{"compound": "LaPdZn2Al intermetallic", "space_group": "Imm2, orthorhombic", "method": "HSE06", "remark": "without LO-TO splitting", "maximum zone-center phonon frequency (no LO-TO splitting) [cm⁻¹]": 267}
{"compound": "ordered Cd0.75Zn0.25Se0.75Te0.25", "space_group": "Pm, monoclinic", "system": "(010)-plane biaxial strain: -2.4%, cell clamped out of plane", "method": "r²SCAN", "remark": "without LO-TO splitting", "maximum zone-center phonon frequency (no LO-TO splitting) [cm⁻¹]": 228}
{"compound": "CuInSTe", "space_group": "I212121", "method": "PBEsol", "remark": "without LO-TO splitting", "maximum zone-center phonon frequency (no LO-TO splitting) [cm⁻¹]": 278}
{"compound": "rubidium cadmium yttrium fluoride (RbCdYF6)", "space_group": "P312, trigonal", "method": "r²SCAN", "remark": "without LO-TO splitting", "maximum zone-center phonon frequency (no LO-TO splitting) [cm⁻¹]": 449}
{"compound": "potassium bismuth telluride (KBiTe2)", "space_group": "R3m, rhombohedral", "system": "P = 3 GPa", "method": "PBEsol", "remark": "without LO-TO splitting", "maximum zone-center phonon frequency (no LO-TO splitting) [cm⁻¹]": 149}
{"compound": "Ti4Pd intermetallic", "space_group": "I4/mmm, tetragonal", "method": "PBEsol", "remark": "without LO-TO splitting", "maximum zone-center phonon frequency (no LO-TO splitting) [cm⁻¹]": 296}
{"compound": "Y2PtCu", "space_group": "Amm2", "method": "PBEsol", "remark": "without LO-TO splitting", "maximum zone-center phonon frequency (no LO-TO splitting) [cm⁻¹]": 179}
{"compound": "ordered GaTe0.5S0.5", "space_group": "P63mc, hexagonal", "system": "(0001) in-plane biaxial strain of +2.4%", "method": "rVV10", "remark": "without LO-TO splitting", "maximum zone-center phonon frequency (no LO-TO splitting) [cm⁻¹]": 271}
{"compound": "zinc-blende mercury telluride", "system": "(001) in-plane biaxial strain of -4.5%", "expt.": "HgTe (zinc blende, F-43m): highest zone-centre phonon 116 cm⁻¹ (film, 1.5 K, resonant Raman scattering)", "method": "r²SCAN", "remark": "without LO-TO splitting", "maximum zone-center phonon frequency (no LO-TO splitting) [cm⁻¹]": 117}
{"compound": "lanthanum gold sulfide (LaAuS2)", "space_group": "R-3m, rhombohedral", "method": "PET-MAD-S 1.6 (machine-learned potential)", "remark": "without LO-TO splitting", "maximum zone-center phonon frequency (no LO-TO splitting) [cm⁻¹]": 392}
{"compound": "tin arsenide", "space_group": "P63/mmc, hexagonal", "method": "PET-OMAD-S (machine-learned potential)", "remark": "without LO-TO splitting", "maximum zone-center phonon frequency (no LO-TO splitting) [cm⁻¹]": 169}
{"compound": "Mg2Y2LuIn intermetallic", "space_group": "P-3m1, trigonal", "system": "(0001) in-plane biaxial strain of -0.75%", "method": "HSE06", "remark": "without LO-TO splitting", "maximum zone-center phonon frequency (no LO-TO splitting) [cm⁻¹]": 239}
{"compound": "calcium tungsten nitride (Ca3W2N6)", "space_group": "I4/mmm, tetragonal", "method": "r²SCAN", "remark": "without LO-TO splitting", "maximum zone-center phonon frequency (no LO-TO splitting) [cm⁻¹]": 941}
{"compound": "Ti2TaBi intermetallic", "space_group": "P4/mmm, tetragonal", "method": "PBEsol", "remark": "without LO-TO splitting", "maximum zone-center phonon frequency (no LO-TO splitting) [cm⁻¹]": 241}
{"compound": "YGe2NbO8", "space_group": "I-4, tetragonal", "method": "PBEsol", "remark": "without LO-TO splitting", "maximum zone-center phonon frequency (no LO-TO splitting) [cm⁻¹]": 763}
{"compound": "BaPdAgZn intermetallic", "space_group": "R3m, rhombohedral", "method": "HSE06", "remark": "without LO-TO splitting", "maximum zone-center phonon frequency (no LO-TO splitting) [cm⁻¹]": 163}